DFT results

According to DFT-PBE, a sheet of MoNbS4 has an average DOS within approximately ±0.2 eV of the Fermi level of 0.484 states/eV per atom.
According to rev-vdW-DF2, Sn3NiTe4 (space group R3m) has a formation energy from the elements of -0.15 eV atom⁻¹.
According to HSE06@PBE, Mg6SeTe5 (space group Cmmm) (+0.8% biaxial strain in the (001) plane) has a calculated minimum direct energy gap of 1.183 eV.
Experiment gives Ni (Fm-3m) a volume of 10.94 Å³/atom (diffraction). According to DFT-PBE, Ni (space group Fm-3m) has a volume of 10.9 Å3/atom.